Within GFN1-xTB (tight binding), In₆P₅As (P3m1) is found to have a C44 of 18.09 GPa, a Poisson's ratio (Voigt–Reuss–Hill average) of 0.342, a theoretical Vickers hardness (Hv, empirical model) of 3.482 GPa, a polycrystalline longitudinal elastic wave velocity vl of 4.503 km s⁻¹, a vt (polycrystal) of 2.208 km s⁻¹ and a Debye temperature (elastic) of 246.5 K.
GeSSe (P3m1) was studied in LDA, where its bulk modulus B0 equals 43 GPa.
Within B3PW91, lithium indium selenide (P-4m2) is found to have a computed energy band gap of 2.43 eV. When LiInSe2 (Pna21) is measured, the band gap is 2.83 eV (300 K, UV-vis-NIR transmission).
Within r2SCAN+D3(BJ), Al₃GaP₂Sb₂ (P-4m2) (remark: without LO-TO splitting) is found to have a maximum zone-center phonon frequency (no LO-TO splitting) of 410 cm-1.